formula, space group, system, measured, method, V/N [Å^3/atom]
delta-tantalum nitride, Fm-3m, -, TaN (P6/mmm): volume = 11.28 Å³/atom (diffraction), PBE, 11
Sn3SiGe4, P3m1, -, -, GFN1-xTB (tight binding), 27
PbTiO2S, P4mm, -, -, RPBE, 18
wurtzite cadmium oxide, -, -, CdO (Fm-3m): volume = 12.94 Å³/atom (diffraction), LDA, 16
Cs5NaSe3, P-62m, -, -, PET-OMAD-S (machine-learned potential), 44
Hf3Ru3BiAsP, P-6, at 2.5 GPa, -, PBEsol, 16
Hf2N3V, P2/m, -, -, PBEsol, 11
LaPd3Se4, Pm-3n, biaxially strained by +1.5% in the (110) plane, -, PET-MAD-S 1.6 (machine-learned potential), 22
thulium phosphide (TmP), Fm-3m, -, -, PET-OMat-S (machine-learned potential), 22
zinc-blende niobium nitride, -, -, NbN (Fm-3m): volume = 10.50 Å³/atom (diffraction), revTPSS, 14
C3NbW2, P-3m1, -, -, PBE, 11
Ge3Si2Sn, Cm, "chemically ordered, Cm", -, PBE, 24
LuO3Sc, P3m1, at 10 gigapascals, -, PBEsol, 11
ZrO2, Pca21, +1% biaxial strain in the (001) plane, unstrained ZrO2 (Pca21): volume = 11.28 Å³/atom (diffraction), r2SCAN, 12
FeSeTe, Pmn21, biaxially strained by +1% in the (001) plane, -, PBE, 19
Ni4ZnO5, Immm, +1% biaxial strain in the (001) plane, -, rigid-ion Morse (force field), 9
tetragonal pentatantalum trisilicide, -, -, volume = 15.44 Å³/atom (diffraction), PBE, 16
O4SnTi, P63mc, -, -, MACE-MPA-0+D3(BJ) (machine-learned potential), 27
W3MoSe8, Imm2, -0.5% biaxial strain in the (001) plane, -, CHGNet 0.3.0+D3(BJ) (machine-learned potential), 20
dhcp palladium, -, -, Pd (Fm-3m): volume = 14.75 Å³/atom (diffraction), r2SCAN, 15
C2SiTa, P3m1, -, -, PBE, 12
Janus SnSSe, P3m1, -, -, rev-vdW-DF2, 25
ordered KMg0.5Hg0.5Br3, P4/mmm, at 4.5 gigapascals, -, MACE-MPA-0 (machine-learned potential), 29
InGa2NSb2, I-4m2, -, -, PBEsol, 23